r²SCAN+rVV10 run on BaYAgTe3 (Cmcm) finished: volume = 32 Å3/atom; vs lab value: volume = 31.42 Å³/atom (diffraction)